Calculated properties

DFT-r2SCAN gives Y6Ge3AsS2 (space group #12) an absorption of a small sphere in water (400 to 700 nm) of 18 μm²/μm³ and an absorption of a small sphere in water (700 to 1350 nm) of 9.7 μm²/μm³.

DFT-r2SCAN gives Ba5Ga3Al2Sn (space group P-6m2) a volume of 32.6 Å³/atom.

DFT-r2SCAN gives γ-MoNi3 a reflectance (450 nm) of 70 %, a reflectance (550 nm) of 65 %, a reflectance (633 nm) of 65 % and a reflectance (650 nm) of 65 %.

r²SCAN shifted to the HSE06 gap + spin-orbit coupling gives K3IBr2 (space group P-3m1) a refractive index at long wavelengths of 1.66, an electronic permittivity of 2.75, a refractive index at 589 nm of 1.69, a birefringence at long wavelengths of 0.002, a birefringence at 589 nm of 0.003 and a Abbe number of 32.

r²SCAN shifted to the HSE06 gap + spin-orbit coupling gives MgPbAt4 (space group #12) a refractive index at 589 nm (nearly perpendicular to the bc plane) of 3.20, a refractive index at 589 nm (along b) of 3.52 and a refractive index at 589 nm (at 5° from c) of 3.53.

DFT-r2SCAN gives Sc4Si3 (space group #220) a bulk modulus of 89 GPa.

r²SCAN+rVV10 predicts that La2Ge2Bi (space group #65) has a reflectance (450 nm) of 49 %, a reflectance (550 nm) of 51 %, a reflectance (633 nm) of 52 % and a reflectance (650 nm) of 52 %.

DFT-r2SCAN predicts that ordered ZrAuIn0.5Al0.5 (space group #6) has a mean Bader charge (Zr) of 1.72 e, a mean Bader charge (Au) of -2.43 e, a mean Bader charge (In) of 0.08 e and a mean Bader charge (Al) of 1.36 e.

r²SCAN+rVV10 predicts that Al2Se3 (space group #44) has a field gradient Vzz (Al) of -1.92 ×10²¹ V/m², a field gradient's asymmetry (Al) of 0.10, a quadrupole coupling size (Al) of 6.79 MHz and a highest NQR line (Al) of 2.03 MHz.

r²SCAN+rVV10 shifted to the HSE06 gap predicts that Pb3Bi2Se6 (space group #166) has a refractive index at long wavelengths of 4.13, an electronic permittivity of 17.0, a refractive index at 589 nm of 5.95, a birefringence at long wavelengths of 0.085, a birefringence at 589 nm of 0.782 and an onset of direct absorption at 1 per μm of 1.19 eV.

r²SCAN+rVV10 gives CsCeTe2 (space group #194) an electron density of states mass of 21 m_e, an effective density of conduction states at 300 K of 2.4e+21 per cm³, a distance to the next conduction band of its spin of 0.00 eV, a hole density of states mass of 26 m_e, an effective density of valence states at 300 K of 3.4e+21 per cm³ and a distance to the next valence band of its spin of 0.00 eV.

DFT-r2SCAN predicts that ScMnFe2C (space group P4/mmm) has a magnetisation of 1.33 T and a spin polarisation at Fermi level of -8 %.

DFT-r2SCAN predicts that Sr3Cu2Al9 (space group Immm) has a states at the Fermi level of 0.36 per eV per atom.

DFT-r2SCAN gives Rh2Zn4GeSi (space group P-6m2) (remark: metallic, and in good metals electrons carry most of the heat) an electronic thermal conductivity by Wiedemann Franz at 300 K (PBEsol) of 39 W/(m K), a bulk over shear modulus of 2.38, a longitudinal sound speed of 5.32 km/s, a transverse sound speed of 2.76 km/s, a mean sound speed of 3.09 km/s, a Debye temperature of 375 K and a minimum lattice thermal conductivity of 1.0 W/(m K).

DFT-r2SCAN predicts that Sc6GeSi2Se3 (space group C2/m) has a permittivity at 633 nm (ε1) of 3.1 and a permittivity at 633 nm (ε2) of 13.

r²SCAN+rVV10 gives Na2SrPbCl6 (space group #146) an electron density of states mass of 1.3 m_e, an effective density of conduction states at 300 K of 3.5e+19 per cm³, a distance to the next conduction band of 0.70 eV, a hole mass of 6.8 m_e, a hole density of states mass of 15 m_e and an effective density of valence states at 300 K of 1.4e+21 per cm³.

DFT-r2SCAN predicts that TiFeNi6 (space group #123) has a unscreened plasma energy of free electrons of 3.36 eV, a lowest plasmon of 11.81 eV, a plasmonic quality −ε1/ε2 at 633 nm of 0.11, a sunlight absorbed by an opaque piece of 34 %, a daylight through a 10 nm film of 10 % and a width of hyperbolic range of 0.00 eV.

DFT-r2SCAN gives Pd6In2Te (space group #189) a colour CIELAB (L*) of 83, a colour CIELAB (a*) of -1, a colour CIELAB (b*) of 12 and a colour CIELAB (C*) of 12.

DFT-r2SCAN gives ScTaPt2 (space group #38) an absorption of a small sphere in water (400 to 700 nm) of 14 μm²/μm³ and an absorption of a small sphere in water (700 to 1350 nm) of 4.2 μm²/μm³.

DFT-r2SCAN predicts that ScNi2Pd (space group #123) has a reflectance (450 nm) of 60 %, a reflectance (550 nm) of 60 %, a reflectance (633 nm) of 61 % and a reflectance (650 nm) of 61 %.

r²SCAN+U predicts that Cu3B7O13I (space group #219) has a volume of 9.0 Å³/atom. Measurements on it find a volume of 9.05 Å³/atom (diffraction).

DFT-r2SCAN gives Zr2GaP (space group #11) a resistivity times mean free path along worst axis of 28.4 ×10⁻¹⁶ Ω m².

r²SCAN+rVV10 shifted to the HSE06 gap predicts that C26H34Cl2N6O4 (space group P-1) has a refractive index at long wavelengths of 1.82, an electronic permittivity of 3.30, a refractive index at 589 nm of 1.89, a birefringence at long wavelengths of 0.480, a birefringence at 589 nm of 0.582 and a Abbe number of 14.

r²SCAN+U predicts that Ba3FeIr2O9 (space group #194) has a bulk modulus of 138 GPa.